DFT results

* PdTa2S4Se2, 2D form: DFT-PBE D(E) averaged from about 0.2 eV below to about 0.2 eV above EF 0.134 states/eV per atom
* SnSi5 (P3m1), -1.2% biaxial strain in the (0001) plane: DFT-r2SCAN lowest Γ-point phonon frequency excluding acoustic modes (imaginary reported as negative) 70.95 cm-1
* rhombohedral Ga6As (R-3m, rhombohedral): DFT-PBEsol D(E) averaged from about 0.4 eV below to about 0.4 eV above EF 0.310 states/eV per atom
* monoclinic Ga2Al2PAs3 (Cm, monoclinic): PBE+D3(BJ) directional harmonic mean hole mass ⟨1/mh*⟩⁻¹ 0.229 m₀
* 1T-SnSe2: r2SCAN+rVV10 theoretical minimum direct energy gap 0.778 eV [measured: smallest direct gap = 1.62 eV (optical measurement)]
* trigonal FeCoNi2 (P-3m1, trigonal): AM05 ΔHf 0.01 eV/atom
* tetragonal RuNi3Si8 (P4/mmm, tetragonal): MACE-MPA-0 (machine-learned potential) ΔHf -0.37 eV/atom
* Heusler VMn2Al: SevenNet-l3i5 (machine-learned potential) (remark: without LO-TO splitting) ω_max(Γ) 366 cm-1
* orthorhombic NbMo (Cmmm, orthorhombic): DFT-PBE D(E) averaged from about 0.2 eV below to about 0.2 eV above EF 0.627 states/eV per atom, average vF 7.723 10⁵ m/s, energy relative to the P2/m phase -13.44 meV/atom
* rhombohedral MnFeC2O6 (R-3, rhombohedral): optB88-vdW+U net spin moment 0.10 μB/atom
* tetragonal LaCo2B2 (I4/mmm, tetragonal), under biaxial strain of -0.8% in the (001) plane: DFT (LDA) mean atomic volume 12.5 Å^3/atom
* Cr2FeF9 (Cmcm): DFT-r2SCAN largest local magnetic moment (spin contribution) 4.270 Bohr magnetons
* monoclinic YSc2AlN4 (C2/m, monoclinic), under biaxial strain of +1% in the (100) plane: DFT-PBE a 10.58 Å, lattice parameter b 3.231 Å, unit-cell edge length c 5.647 Å, density ρ 4.570 g/cm^3, nearest-neighbor distance averaged over all atoms 2.212 Å, smallest first-neighbour distance of yttrium 2.345 Å
* orthorhombic SiO2 (Fddd, orthorhombic), uniaxial strain ∥ [001]: +1.2%: SevenNet-l3i5 (machine-learned potential) mean atomic volume 14.1 Å^3/atom [measured: unstrained SiO2 (P3221): volume = 12.55 Å³/atom (diffraction)]
* orthorhombic ScTaB2 (Pmn21, orthorhombic), [010] axis strained by +1.5%, remaining dimensions unchanged: DFT-PBEsol D(E) averaged from about 0.2 eV below to about 0.2 eV above EF 0.517 states/eV per atom, energy difference ΔE with respect to the unstrained lattice 3.058 meV/atom, uniaxial stress (+ tensile, − compressive) 5.577 GPa
* tetragonal TiNbAl6 (P4/mmm, tetragonal): DFT-PBEsol total density of states (TDOS) at EF 0.279 states/eV per atom
* trigonal Mo2SeTe3 (P3m1, trigonal), uniaxial strain ∥ [0001]: +2%: HSE06@PBE theoretical minimum direct energy gap 1.256 eV
* L12 MnPt3 (Pm-3m): DFT-PBEsol mean atomic volume 14.5 Å^3/atom [measured: volume = 14.83 Å³/atom (diffraction)]
* Zn2HfSiO6 (R3): DFT-PBEsol theoretical band-gap energy 3.50 eV
* cubic SmO (Fm-3m, cubic), at 6 GPa: DFT-PBE D(E) averaged from about 0.2 eV below to about 0.2 eV above EF 3.258 states/eV per atom, average vF 0.611 10⁵ m/s, spin polarization around the Fermi energy 95.25 %, largest local magnetic moment (spin contribution) 5.475 Bohr magnetons
* trigonal In2Ga2SSe3 (P3m1, trigonal): DFT-r2SCAN theoretical band-gap energy 1.01 eV
* orthorhombic HfTaNbN3 (Imm2, orthorhombic): SevenNet-0 (machine-learned potential) lowest Γ-point phonon frequency excluding acoustic modes (imaginary reported as negative) -118.6 cm-1
* rhombohedral Pb2SSe (R-3m, rhombohedral), uniaxial strain ∥ [1-100]: -0.5%: PET-MAD-S 1.6 (machine-learned potential) (remark: without LO-TO splitting) ω_max(Γ) 188 cm-1
* trigonal Ru3Co2Ni (P-3m1, trigonal), in the unit cell of Fe3Co2Ni: DFT-PBEsol nearest-neighbor distance averaged over all atoms 2.397 Å, average distance from the Ru site to its 8 nearest neighbors 2.427 Å
* monoclinic LiNbO3 (P21/c, monoclinic), [010] axis strained by +3%, remaining dimensions unchanged: DFT-PBEsol energy difference ΔE with respect to the unstrained lattice 5.044 meV/atom, uniaxial stress (+ tensile, − compressive) 4.661 GPa
* orthorhombic HAlO2 (Pmn21, orthorhombic), at 2.5 GPa: DFT-PBE largest O–ligand distance in the first coordination shell 1.480 Å, relative volume change -1.564 %
* BaCdF4 (R-3m): DFT-PBEsol a 4.135 Å, unit-cell edge length c 19.75 Å, density ρ 5.548 g/cm^3, nearest-neighbor distance averaged over all atoms 2.390 Å
* Ni2AgSn (Fm-3m), +1.6% biaxial strain in the (111) plane: DFT-PBEsol mean atomic volume 14.4 Å^3/atom
* tetragonal MnFeRh2 (P4/mmm, tetragonal): DFT-PBEsol ΔHf -0.06 eV/atom
* Na2Mn3NbO8 (R-3m): WC (remark: not the ground state) net spin moment 0.84 μB/atom
* orthorhombic ZrTi2N3 (Cmcm, orthorhombic): DFT-PBE (remark: doubtful: it includes the strain energy of another functional's geometry) configurational energy (I4/mmm ordering taken as zero) 3.617 meV/atom
* CrH2 (Fm-3m): DFT-r2SCAN (remark: not the ground state; doubtful) longitudinal sound speed in the polycrystalline material 6.136 km/s, shear sound speed (polycrystalline) 3.828 km/s, Debye characteristic temperature from elastic data 661.9 K